Formula & Symmetry & Case & expt. & Theory & Remark & Result \\
\hline
Zr2HfS2Se2Te2 & Cm, No. 8 & -1.2% biaxial strain parallel to (001) & - & HISS & - & calculated electronic band gap 0.00 eV \\
ScNbRuFe & F-43m & - & - & MACE-MPA-0 (machine-learned potential) & - & lowest zone-center optical phonon frequency (negative if imaginary) 162.2 1/cm \\
ordered K0.25Na0.25Li0.5BeSb0.75P0.25 & Cm, No. 8 & - & - & PBEsol & doubtful & low-frequency dielectric constant 15.4 \\
Mo2W3Ta & Cmm2, No. 35 & - & - & r²SCAN & - & formation energy -0.05 eV per atom \\
Mg3Pb3Se5Te & P3m1, No. 156 & - & - & HSE06 & - & calculated direct band gap 2.204 eV; m_h* (harmonic average over directions) 1.320 m_0 \\
Mg2Sr2BaO5 & C2/m, No. 12 & - & - & PBEsol & - & formation energy -2.53 eV per atom \\
Ir3Ru & Pm-3m, No. 221 & - & - & LDA & - & electronic DOS in a window of about ±0.2 eV centered on the Fermi energy 0.924 states/eV per atom; average Fermi velocity 6.447 10⁵ m/s \\
HgK2Se & Fm-3m, No. 225 & - & - & vdW-DF & - & formation energy -1.10 eV per atom \\
Zn2Ag2MgSr & P-3m1, No. 164 & - & - & LDA & - & calculated electronic band gap 0.00 eV \\
ordered Sn0.5Ge0.5 & C2/m, No. 12 & P = 6 GPa & - & PBEsol & without LO-TO splitting & highest Γ-point phonon frequency 297 1/cm \\
KTaO3 & Pm-3m & started as Pm-3m & smallest direct gap = 4.15 eV (295 K, spectroscopic ellipsometry) & HSE06 & - & calculated direct band gap 4.188 eV \\
ordered Cs0.5K0.5ZnP & P-3m1, No. 164 & - & - & r²SCAN & - & m_h* (harmonic average over directions) 0.223 m_0 \\
Zn6CdZr2 & P6/mmm, No. 191 & - & - & PET-OMAD-S (machine-learned potential) & - & incompressibility 88 GPa \\
ordered Ba0.75Ca0.25Te & Cmmm, No. 65 & - & - & DD-RSH-CAM+SOC & - & calculated electronic band gap 2.33 eV \\
TaHfCN & Pmma, No. 51 & lattice parameters set to HfZrCN values & - & SCAN & - & electronic DOS in a window of about ±0.2 eV centered on the Fermi energy 0.270 states/eV per atom \\
Cu5Sn & R32 & - & - & MACE-MPA-0 (machine-learned potential) & - & cell volume per atom 13.6 Å3/atom \\
PdKCsH2 & I4mm, No. 107 & - & - & PBEsol & without LO-TO splitting & highest Γ-point phonon frequency 1711 1/cm \\
YSc5N6 & P-3m1, No. 164 & - & - & PET-OMAD-S (machine-learned potential) & - & cell volume per atom 11.6 Å3/atom \\
ordered Zr0.5Ti1.5Ge & I4mm, No. 107 & - & - & r²SCAN & without LO-TO splitting & highest Γ-point phonon frequency 322 1/cm \\
CaF2 & P42/mnm, No. 136 & - & CaF2 (Fm-3m): volume = 13.50 Å³/atom (100 K, diffraction) & r²SCAN & - & cell volume per atom 16.0 Å3/atom \\
AgIr2La2 & Immm, No. 71 & - & - & vdW-DF-cx & - & electronic DOS in a window of about ±0.2 eV centered on the Fermi energy 0.666 states/eV per atom \\
PtRu & P4/nmm, No. 129 & - & - & vdW-DF-cx & - & cell volume per atom 14.3 Å3/atom \\
ZrCs2Cl6 & P-3m1, No. 164 & +1.5% strain along [1-100], no Poisson relaxation & - & r²SCAN & - & strain-induced change in total energy 0.629 meV per atom; applied uniaxial stress (σ > 0 for tension) 0.417 GPa \\
Al2BeTeSe3 & P1, No. 1 & - & - & WC & doubtful: it includes the strain energy of another functional's geometry & formation energy -0.70 eV per atom \\